Computed values

BiMg2AlO6 [C2]; r2SCAN; crystal density 5.39 g/cm3; decomposition energy ΔEd (compound minus competing phases) 113 meV atom⁻¹; cohesive energy 4.89 eV/atom
Mn3N2 [P63/mmc]; PBE; E_f -0.1 eV/atom; vs observed: Mn3N2 (η, I4/mmm): formation enthalpy -191.6 kJ/mol (298 K)
ZnSc2S4 [Fd-3m]; DD-r²SCANH with spin-orbit coupling; calculated band-gap energy 1.9 eV; vs observed: band gap 2.07 eV (powder, diffuse reflectance)
BaSr3FeO5 [Cmcm]; r²SCAN+U; atomic volume 17 Å³/atom
ScGeF5 [Ama2]; r²SCAN+rVV10; crystal density 3.22 g/cm3; cohesive energy 5.17 eV/atom
CeCrFeB6 [Imm2], spin-paired calculation; r2SCAN; bulk modulus B 251 GPa
K3VO4 [I-42m]; r2SCAN; crystal density 2.60 g/cm3; decomposition energy ΔEd (compound minus competing phases) 57 meV atom⁻¹; cohesive energy 4.64 eV/atom
LiBaAlSb2 [P2/m]; PBE; E_f -0.7 eV/atom
La2WN2 [P4/nmm]; r2SCAN; shear modulus 60 GPa; Young modulus 159 GPa
Ge2As2Te5 [P-3m1]; r²SCAN+D4; atomic volume 27 Å³/atom
Tl2HgI4 [Fd-3m]; r²SCAN+rVV10; crystal density 5.99 g/cm3; decomposition energy ΔEd (compound minus competing phases) 76 meV atom⁻¹; cohesive energy 2.11 eV/atom
LiCaAu [F-43m]; r2SCAN; E_f -0.5 eV/atom
Rb3Fe2Br2Cl7 [C2/m]; r²SCAN+U+rVV10; calculated band-gap energy 1.8 eV
GdMgZn2 [Fm-3m]; r2SCAN; bulk modulus B 64 GPa
CuMnF4 [I4/mcm]; r²SCAN+rVV10; calculated band-gap energy 1.0 eV
HfSeS [P3m1]; r2SCAN; calculated band-gap energy 1.1 eV
KAgPdF6 [F-43m]; HSE06; calculated smallest direct band-gap energy Eg,dir 3.77 eV
Sr2MnReO6 double perovskite; r2SCAN; maximum local magnetic moment 3.87 μB; magnetization 0.34 T; magnitude of the spin polarisation P at the Fermi energy 6 %; min(E_non-FM) − EFM 17 meV per magnetic atom; vs observed: saturation moment per atom 0.28 μB (double perovskite, 4.2 K, at 5 T)
Li4Au2BiSb [Amm2]; r2SCAN; E_f -0.5 eV/atom
LaPt3Be2 [P6/mmm]; PBEsol; calculated band-gap energy 0.0 eV
KV4O5 [P1]; r²SCAN+U; crystal density 4.86 g/cm3; decomposition energy ΔEd (compound minus competing phases) 34 meV atom⁻¹
Na2MnCl4 [P42/mmc]; a study of an altermagnet's splitting in HSE06 (with r²SCAN+U's k-mesh correction) (remark: from a coarse k-mesh); average altermagnetic splitting ⟨ΔE⟩ from HSE06 0.020 eV
NbO(PO4) [C2]; r²SCAN+rVV10; magnetic moment 0.0 μB/atom
SrCrHO2 [P4/mmm]; r²SCAN+U+rVV10; lowest zone-center optical phonon frequency 170 cm^-1; highest zone-centre vibrational wavenumber excluding the longitudinal-optical (LO) shift 1414 cm^-1
K2TiO3 [Cmc21]; PBE; atomic volume 20 Å³/atom
orthorhombic CsSnBr3 [Pnma]; r²SCAN+rVV10; atomic volume 38 Å³/atom
brownmillerite-type Sr2CoGaO5; r2SCAN; crystal density 5.39 g/cm3; decomposition energy ΔEd (compound minus competing phases) 30 meV atom⁻¹; cohesive energy 5.15 eV/atom; electronic density of states at the Fermi level N(EF) 0.18 per eV per atom
LiAuI4 [P21/c]; HSE06+D3; calculated smallest direct band-gap energy Eg,dir 1.30 eV; calculated band gap in the presence of spin-orbit coupling 0.83 eV; crystal density 6.32 g/cm3; decomposition energy ΔEd (compound minus competing phases) -13 meV atom⁻¹
NaBa2O2Br [Imm2]; r²SCAN+rVV10; E_f -2.4 eV/atom
Co2AsO6 [Pnnm]; r²SCAN+U; atomic volume 9 Å³/atom
MgFeGe2 [Cmcm]; r2SCAN; E_f 0.0 eV/atom
Ga2HfSe4 [P3m1]; r2SCAN; magnetic moment 0.0 μB/atom